Crystal	Space group	System	Functional	Calculated band gap [eV]	lab value
Ti6CN5	C2/m	(100) plane strained biaxially by +2.25%	LAK	0.0	-
WTe2	Pmn21	+2% uniaxial deformation along [010], cell otherwise fixed	PBE	0.0	WTe2 (1T' monolayer, Pmn21): band gap = 0.06 eV (monolayer, film, doped, ARPES)
Sr2CaRu3O9	P4/mmm	-	HSE03	0.0	-
Ag2I3	R-3c	at 3 GPa	rSCAN	0.0	-
Cu2GaAl2	P3m1	under an applied pressure of 8 GPa	LDA (VWN)	0.0	-
W2Mo2Se7Te	Pm	-0.75% biaxial strain in the (100) plane	HSE06@PBE	1.3	-
Li2BiNbO6	R3	using the Li2TaNbO6 cell parameters	r2SCAN	2.2	-
LiInO2	R-3m	-	TPSS	2.1	LiInO2 (I41/amd): optical gap = 4.0 eV (from a Tauc plot, at an unstated temperature, by diffuse reflectance, on a powder)
ordered Mg0.5Hg1.5PbS3	P4/mmm	-	WC	0.0	-
Sn2GeSeTe2	P-3m1	+0.8% biaxial strain in the (0001) plane	r2SCAN	0.0	-
ordered Sc0.8Al0.2N	C2/m	-	PBEsol0	1.9	-
Cs2BaHfS4	P-3m1	-	PBEsol	0.0	-
α′-Ag3In	Pm-3m	+0.5% biaxial strain in the (110) plane	revTPSS	0.0	-
RuCoNiSi6	P3m1	under an applied pressure of 20 GPa	PBEsol	0.0	-
SrPbAsI	Pmm2	-	r2SCAN+rVV10	0.3	-
ordered Hf0.25Zr0.75S2	Amm2	-	PBE0@PBE	2.6	-